MgEuLaCu11 [No. 26] / PBE+U / maximum local spin moment: 6.700 μ_B
TaNiGe2 [I4/mmm] / PET-OMat-S (machine-learned potential) / volume per atom: 15 Å^3/atom
TiPdGe [No. 189] / GGA-PBEsol / volume per atom: 15 Å^3/atom [measured: volume = 15.52 Å³/atom (293 K, diffraction)]
Ce3ZrO8 [No. 123] / PBE+U / softest optical mode frequency at q = 0 (negative if unstable): -73.12 1/cm
CuAuO2 [No. 166] / GGA-PBE / density ρ: 8.251 g/cc / average nearest-neighbor distance ⟨d_NN⟩: 1.917 Å / a-axis length: 3.530 Å / lattice constant c: 16.36 Å / ⟨d⟩ from the Au site to its 6 NNs: 2.235 Å
nickelous oxide [No. 166] / PBEsol+U / Hill-averaged shear modulus G_H: 116.5 GPa / VRH-averaged elastic modulus E: 298.2 GPa / elastic constant C11: 368.7 GPa / elastic constant C12: 142.4 GPa / elastic constant C13: 163.2 GPa / elastic constant C33: 356.5 GPa [measured: shear modulus = 90.5 GPa (trigonal, single crystal, 296 K, Hill average from single-crystal constants, ultrasonic pulse), Young's modulus = 231.9 GPa (single crystal, 298 K, Voigt-Reuss-Hill average of measured pseudocubic elastic constants)]
Li2MgBi [P4/mmm] / PET-OMAD-S (machine-learned potential) / softest optical mode frequency at q = 0 (negative if unstable): 115.5 1/cm
thallium fluorosilicate [No. 225], -3% biaxial strain in the (111) plane / DFT-LDA / calculated bandgap energy: 4.6 eV
Zn2SeTe [R3m], -2% biaxial strain in the (0001) plane / PET-MAD-S 1.6 (machine-learned potential) / strain energy E_s: 7.182 meV atom⁻¹ / average in-plane normal stress (+ tensile, − compressive): -2.304 GPa
CoFe [R-3m], at 7.5 GPa / r²SCAN / calculated bandgap energy: 0.0 eV [measured: CoFe (phase not stated) at ambient pressure: band gap = 0 eV (metallic, no gap)]
Hf3S5Se [No. 156] / optB88-vdW (remark: doubtful: it includes the strain energy of another functional's geometry) / ΔE_f: -1.8 eV per atom
Al3PAs2 [Imm2], -0.5% uniaxial strain along [010] / GGA-PBEsol / longest P bond length in the first coordination shell: 2.390 Å / mean transverse strain ε_trans: 0.131 %